Calculated properties

Compound & Space group & System & Functional & Remark & Result & lab value \\
\hline
PtNiGeSi & Pmm2, orthorhombic & at 7.5 GPa & r2SCAN meta-GGA & without LO-TO splitting & highest-frequency Γ mode without LO–TO splitting 416 cm^-1 & - \\
BaMnCoP$_{2}$ & I-4m2, tetragonal & - & r2SCAN+rVV10 & doubtful: the cells may be in different spin or electronic states, so their differences needn't come from the stated change & electronic density of states near the Fermi level (within about 0.4 eV) 0.583 states/eV per atom & - \\
Sr2Al3Ge & R-3m & - & PBEsol+D3(BJ)+SOC & doubtful: it includes the strain energy of another functional's geometry & heat of formation -0.39 eV atom⁻¹ & - \\
BaSr$_{5}$Se$_{3}$Te$_{3}$ & Cm, monoclinic & - & optB88-vdW & doubtful: it includes the strain energy of another functional's geometry & heat of formation -1.99 eV atom⁻¹ & - \\
In3AlAs2Sb2 & Pmm2 & +1% uniaxial strain along [010] & GAM & - & min. optical phonon freq. at Γ (imag. as negative) 41.65 cm^-1 & - \\
Fr$_{3}$HF$_{2}$ & P-3m1, trigonal & - & r2SCAN meta-GGA & - & mean high-frequency relative permittivity 2.676; mean long-wavelength refractive index 1.636; double refraction (n$_{e}$ − n$_{o}$) 0.004 & - \\
Y$_{3}$GeTe$_{2}$ & P-3m1, trigonal & - & rMS-RPBEl & - & heat of formation -1.31 eV atom⁻¹ & - \\
LaIrH$_{6}$ & R-3m, rhombohedral & - & LDA+SOC & doubtful: it includes the strain energy of another functional's geometry & heat of formation -0.65 eV atom⁻¹ & - \\
monoclinic WO$_{3}$ & P2$_{1}$/c, monoclinic & +2% uniaxial strain along [010] & PET-MAD-S 1.6 (machine-learned potential) & without LO-TO splitting & highest-frequency Γ mode without LO–TO splitting 1031 cm^-1 & - \\
alpha-cristobalite GeO2 & P41212 & - & r2SCAN-L & - & calculated lowest direct bandgap 3.554 eV & GeO2 (rutile, P42/mnm): band gap 4.68 eV \\
NbPt$_{2}$ & Immm, orthorhombic & +3% uniaxial strain along [010] & r2SCAN+SOC & - & cell volume per atom 15.9 Å^3/atom & unstrained NbPt2 (Immm): volume 15.60 Å³/atom (diffraction) \\
MnGaAl & P4$_{2}$/mmc, tetragonal & - & SevenNet-l3i5 (machine-learned potential) & - & bulk modulus K 102 GPa & - \\